DFT-LDA run on copper(I) iodide, neutral I-on-Cu antisite defect (I(Cu)) in a sheet, 36-atom host supercell (remark: doubtful: a label or description may not fit the structure that was computed) finished: E_vac − EF = 5.14 eV
HSE run on WPd12Sn3 [P4/mmm], neutral W-on-Pd antisite (site 1 of 5), 32-atom cell finished: near-Fermi-level density of states (DOS, window half-width ≈ 0.4 eV) = 0.364 states/eV per atom
HSE run on Rb2NiAs2 [Cmcm], (100) surface, 6.8 Å film finished: theoretical minimum direct band gap = 1.185 eV
r²SCAN run on Pb2Sn2SeTe3 [R3m] finished: theoretical widest band gap in the vicinity of the Fermi level = 0.595 eV, theoretical E_LUMO − E_HOMO = 0.595 eV
GGA-PBEsol run on SrZr2Pt2 [I4/mmm], neutral O interstitial, 25-atom cell finished: near-Fermi-level density of states (DOS, window half-width ≈ 0.4 eV) = 0.553 states/eV per atom
r²SCAN+SOC run on Pd5Se2 [P-1], P substitutional on Se (P(Se)), site fraction 1/8 (remark: doubtful: it includes the strain energy of another functional's geometry) finished: substitution energy = -1.01 eV
DFT-LDA run on CsCo2P2 [I4/mmm], (100) surface, 7.3 Å film finished: E_vac − EF = 3.71 eV
r²SCAN run on Fe7Co [I4/mmm], neutral vacant Co site (Va(Co)), 32-atom host supercell finished: near-Fermi-level density of states (DOS, window half-width ≈ 0.4 eV) = 0.660 states/eV per atom, spin polarisation near the Fermi level = -57.82 %, net spin magnetization integrated over the cell = 80.04 Bohr magnetons, largest local magnetic moment (spin contribution) = 2.886 Bohr magnetons
vdW-DF2 run on V2IrCoGe2 [Pm], Ru substitutional on Ir (Ru(Ir)) (site 3 of 4), site fraction 1/8 (remark: doubtful: it includes the strain energy of another functional's geometry) finished: substitution energy = 1.03 eV
PBEsol+SOC run on Fe3Ni [P2/m] finished: near-Fermi-level density of states (DOS, window half-width ≈ 0.4 eV) = 0.995 states/eV per atom, largest local magnetic moment (spin contribution) = 2.544 Bohr magnetons, maximum absolute site-resolved orbital moment m_orb = 0.052 Bohr magnetons
r²SCAN run on Mg5La2Sc [I4/mmm] finished: near-Fermi-level density of states (DOS, window half-width ≈ 0.2 eV) = 0.849 states/eV per atom
HSE run on PdAsN [P213] finished: theoretical E_gap = 0.41 eV
r²SCAN+rVV10 run on TaPd14Cu [P4/mmm], Fe substitutional on Pd (Fe(Pd)) (site 3 of 5), site fraction 1/28 finished: spin polarisation near the Fermi level = -7.71 %, net spin magnetization integrated over the cell = 5.065 Bohr magnetons, largest local magnetic moment (spin contribution) = 3.641 Bohr magnetons
mBEEF run on NaBaAgSnSe4 (100) surface [I-4], 14.8 Å slab finished: theoretical minimum direct band gap = 1.635 eV
r²SCAN run on cadmium telluride [Pmmn] finished: atomic volume = 38.2 Å^3/atom [measured: CdTe (F-43m): volume 34.01 Å³/atom (diffraction)]
r²SCAN run on HgZnSe2 (110) surface [I-42d], 10.4 Å slab finished: E_vac − E_CBM = 4.45 eV
HSE run on NiPd3Au3In2 [Cm] finished: atomic volume = 16.4 Å^3/atom
r²SCAN run on InTeS2 [R-3m] finished: atomic volume = 25.6 Å^3/atom
HSEsol run on Au8Al [I4/mmm], (101) surface, 3.6 Å film (remark: doubtful: it includes the strain energy of another functional's geometry) finished: surface formation energy = 1.24 J m-2
rev-vdW-DF2 run on 6R-tantalum disulfide, Pd substitutional on Ta (Pd(Ta)) (site 1 of 2), site fraction 1/8 (remark: doubtful: it includes the strain energy of another functional's geometry) finished: substitution energy = 3.15 eV
GGA-PBEsol run on Mg2Au4AgZn [P4/mmm], In substitutional on Mg (In(Mg)) (14-fold site), site fraction 1/8 finished: near-Fermi-level density of states (DOS, window half-width ≈ 0.4 eV) = 0.263 states/eV per atom
HSEsol run on Sr2FeAuO6 (11-20) surface [R-3], 8.4 Å slab (remark: not the ground state) finished: largest local magnetic moment (spin contribution) = 3.219 Bohr magnetons
HSE run on CaTiF6 [Fm-3m], O substituting for F, 1 in 24 (remark: doubtful) finished: theoretical widest band gap in the vicinity of the Fermi level = 2.841 eV
r²SCAN run on In2GaBAs4 [Pmm2], neutral As-on-In antisite defect (As(In)), 32-atom host supercell finished: mean outward displacement of first-shell atoms from the defect site = -0.016 angstrom, displacement d_max of the most displaced host atom = 0.092 angstrom
BEEF-vdW run on NbRu4CuAl4 [Amm2] finished: near-Fermi-level density of states (DOS, window half-width ≈ 0.2 eV) = 0.368 states/eV per atom
DFT-LDA run on Li2TlCl3 [Immm] finished: directionally averaged hole effective mass (harmonic mean) = 0.865 mₑ
PBEsol+DMFT run on Co2PtTe6 (10-10) surface [P-31m], 11.6 Å slab finished: max. long-lived d moment (PM state) = 0.454 Bohr magnetons, maximum equal-time d-shell moment = 1.455 Bohr magnetons, quasiparticle mass enhancement = 1.317
GGA-PBEsol run on DyTiGe, (001) film, about 8 Å thick finished: net spin moment = 1.69 μ_B/atom
DFT-LDA run on CaGa2Sn [Pnma] finished: near-Fermi-level density of states (DOS, window half-width ≈ 0.4 eV) = 0.269 states/eV per atom
GGA-PBEsol run on InAlN2 [Pna21] finished: theoretical E_gap = 1.59 eV [measured: Al0.5In0.5N (alloy, wurtzite, P63mc): optical gap 2.56 eV (film, sputtered on sapphire, degenerate n-type 10^20-10^21 cm-3, Burstein-Moss shifted)]
PET-OMat-S (machine-learned potential) run on Ta5Nb2Ni6 [R-3m] (remark: without LO-TO splitting) finished: highest Γ-point phonon frequency = 331 cm^-1
HISS run on Ti2V5W5 [P3m1] finished: near-Fermi-level density of states (DOS, window half-width ≈ 0.4 eV) = 0.837 states/eV per atom